Simulation summary

GGA-PBE run on monoclinic Y2ScInN4 (Cm), uniaxial strain ∥ [100]: -1.5% finished: mean atomic volume = 13 A^3/atom
LDA run on orthorhombic BaSrRu2O6 (Imm2) finished: lattice parameter a = 5.508 angstrom, unit-cell edge length b = 7.783 angstrom, lattice parameter c = 5.548 angstrom, D_calc = 7.304 g/cm3, mean NN distance = 2.076 angstrom, shortest Ru–neighbor distance in the first coordination shell = 1.954 angstrom
GGA-PBEsol run on rhombohedral Ti2CN (R-3m), pressurized to 7.5 GPa finished: lattice parameter a = 2.978 angstrom, lattice parameter c = 14.61 angstrom, D_calc = 5.406 g/cm3, mean NN distance = 2.105 angstrom, shortest Ti–neighbor distance in the first coordination shell = 2.104 angstrom, maximum first-shell bond length around titanium = 2.110 angstrom
PBE+U run on orthorhombic CsNiAsO4 (Pna21) finished: mean atomic volume = 18 A^3/atom
GGA-PBE run on monoclinic CoNiGeSi (P21), -1.5% (100) biaxial strain finished: maximum first-shell bond length around germanium = 2.907 angstrom, out-of-plane strain normal to (100) = 1.637 %
GGA-PBEsol run on tetragonal SnSi2Ge3 (I-4m2) finished: ΔEf = 0.1 eV atom⁻¹
GGA-PBEsol run on MoS2, sheet, +4% in-plane biaxial strain finished: min. optical phonon freq. at Γ (imag. as negative) = 272.3 cm^-1
PBE+D3(BJ) run on orthorhombic NbW2MoSe8 (Pmm2), -0.75% (010) biaxial strain finished: maximum first-shell bond length around molybdenum = 2.536 angstrom, out-of-plane strain normal to (010) = 0.292 %
PET-OMAD-S (machine-learned potential) run on Pt (Fm-3m) finished: compression modulus = 264 GPa [expt.: bulk modulus = 277 GPa (298 K)]
r²SCAN run on monoclinic W2MoGeSi5 (Cm), +2% (100) biaxial strain finished: lattice parameter a = 11.99 angstrom, unit-cell edge length b = 4.660 angstrom, lattice parameter c = 4.640 angstrom, D_calc = 8.822 g/cm3, mean NN distance = 2.589 angstrom, shortest Mo–neighbor distance in the first coordination shell = 2.576 angstrom
MACE-MPA-0 (machine-learned potential) run on trigonal ScMn2Sb2 (P-3m1), (0001) plane strained biaxially by +2.4%, remaining dimensions unchanged finished: total energy per atom referenced to zero strain = 8.724 meV per atom, mean in-plane stress (negative in compression) = 2.530 GPa
GGA-PBEsol run on tetragonal W2PtGa5 (P4/mmm) finished: mean atomic volume = 15 A^3/atom
PBE0@PBE run on trigonal ordered In0.25Ga0.75Se (P3m1) finished: calculated direct gap Eg,dir = 1.914 eV
PBE+D3(BJ) run on WMoS2Se2 (P3m1) finished: lattice parameter a = 3.213 angstrom, lattice parameter c = 12.41 angstrom, D_calc = 7.510 g/cm3, mean NN distance = 2.448 angstrom, shortest Mo–neighbor distance in the first coordination shell = 2.404 angstrom, maximum first-shell bond length around molybdenum = 2.524 angstrom
LDA run on monoclinic CrPdOSe (Cm), +3.38% [010]/[100] shear strain finished: net spin moment = 0.0 μB/atom
GFN1-xTB (tight binding) run on tetragonal AlB3N4 (P-4m2), (110) plane strained biaxially by +3%, remaining dimensions unchanged finished: harmonic average of the effective mass of holes over crystal directions = 1.426 m_e, total energy per atom referenced to zero strain = 24.90 meV per atom, mean in-plane stress (negative in compression) = 17.34 GPa
GGA-PBE run on orthorhombic Ga3Al3NAs5 (Pmm2), -1.6% (001) biaxial strain finished: lattice parameter a = 3.870 angstrom, unit-cell edge length b = 3.870 angstrom, lattice parameter c = 16.77 angstrom, D_calc = 4.488 g/cm3, mean NN distance = 2.367 angstrom, shortest Ga–neighbor distance in the first coordination shell = 2.154 angstrom
MACE-MPA-0 (machine-learned potential) run on NbV2MoS6 (R3), +1% biaxial strain in the (0001) plane finished: mean atomic volume = 17 A^3/atom
GGA-PBEsol run on monoclinic ordered PtGe0.375Si0.625 (Pm), uniaxial strain ∥ [100]: +2% finished: density of electronic states g(E) within roughly 0.4 eV on either side of the Fermi level = 0.278 states/eV per atom
PET-OMat-S (machine-learned potential) run on TiPdGe2 (Pmn21) finished: ΔEf = -0.4 eV atom⁻¹
GGA-PBE run on SrAg4SnO4 (C2) finished: mean atomic volume = 18 A^3/atom
bond-order (force field) run on trigonal ordered Cd0.5Zn0.5Te (P3m1), uniaxial strain ∥ [11-20]: -2% finished: total energy per atom referenced to zero strain = 1.317 meV per atom, longitudinal stress in uniaxial tension (+) or compression (−) = -0.747 GPa
GGA-PBE run on wurtzite AlSb (P63mc) finished: mean atomic volume = 30 A^3/atom [expt.: AlSb (F-43m): volume = 28.86 Å³/atom (diffraction)]
GGA-PBEsol run on orthorhombic Nb2O5 (Pmmn) finished: ΔEf = -2.7 eV atom⁻¹ [expt.: Nb2O5 (phase not stated): formation enthalpy = -1900.8 kJ/mol (298 K)]